Simulation summary

At the SevenNet-l3i5+D3(BJ) (machine-learned potential) level, BiSbOS2 (space group P4/nmm) (-3% biaxial strain in the (001) plane) shows a volume of 20 Å³/atom.
According to DFT-PBEsol, CuAgCd₂Ga₂Se₆ (space group P1) has a volume of 25 Å³/atom.
According to rVV10, MoV₂S₄Se₂ (space group P3̄m1) has a volume of 19 Å³/atom.
At the DFT (r2SCAN) level, BaNiGa (space group P6₃/mmc) shows a volume of 25 Å³/atom.
According to TPSS, W₃Mo₂Ru (space group P4/mmm) has a volume of 15 Å³/atom.
At the DFT-PBEsol level, ordered Cs₀.₅Na₀.₅MgAs₀.₇₅P₀.₂₅ (space group I4mm) (at 8 GPa) shows a volume of 22 Å³/atom.
At the MACE-MPA-0 (machine-learned potential) level, TiRhCuSn (space group F4̄3m) shows a volume of 16 Å³/atom.
According to DFT-PBEsol, ZnHfSiO₅ (space group C2/c) has a volume of 13 Å³/atom.
According to PET-OMAD-S (machine-learned potential), MgHgSe2 (space group Pmn21) has a volume of 25 Å³/atom.
At the PET-MAD-S 1.6+D3(BJ) (machine-learned potential) level, SrHfO3 (space group Cmcm) shows a volume of 14 Å³/atom.
At the PET-OMat-S (machine-learned potential) level, strontium dioxide (space group C2/c) shows a volume of 16 Å³/atom. When SrO2 (I4/mmm) is measured, the volume is 13.76 Å³/atom (diffraction).
According to WC, AuScS2 (space group R-3m) has a volume of 22 Å³/atom.
According to DFT (r2SCAN), SrSbBiO6 (space group P312) (+3% uniaxial strain along [11-20]) has a volume of 15 Å³/atom.
At the optB88-vdW level, SrPbSe₂ (space group R3̄m) shows a volume of 31 Å³/atom.
At the r²SCAN+D3(BJ) level, ordered BeCd₀.₅Zn₀.₅Te₂ (space group P3m1) shows a volume of 26 Å³/atom.
According to hybrid DFT (HSE06), TiNb2WN4 (space group P3m1) has a volume of 10 Å³/atom.
According to HSE03, V9Ti2Re (space group Cmmm) (+3% biaxial strain in the (010) plane) has a volume of 14 Å³/atom.
At the DFT-PBEsol level, Ti2MoCu (space group Fm-3m) shows a volume of 15 Å³/atom.
At the HSE06+D3(BJ) level, Sn3Se4Te2 (space group P-3m1) shows a volume of 26 Å³/atom.
According to PET-OMat-S+D3(BJ) (machine-learned potential), dilithium peroxide (space group C2/m) (-2.4% uniaxial strain along [010]) has a volume of 9 Å³/atom. When unstrained LiO (P63/mmc) is measured, the volume is 8.37 Å³/atom (diffraction).
According to DFT-PBEsol, ordered Sc₀.₂In₀.₈N (space group I4̄m2) has a volume of 15 Å³/atom.
According to DFT-PBEsol, ordered KLu₂Ta₀.₅Nb₀.₅O₆ (space group Cm) has a volume of 13 Å³/atom.
At the MACE-MPA-0+D3(BJ) (machine-learned potential) level, ruthenium tetraoxide (space group C2/c) (at 3 GPa) shows a volume of 14 Å³/atom.
According to DFT-PBEsol, HfNbRuZn (space group I4/mmm) has a volume of 16 Å³/atom.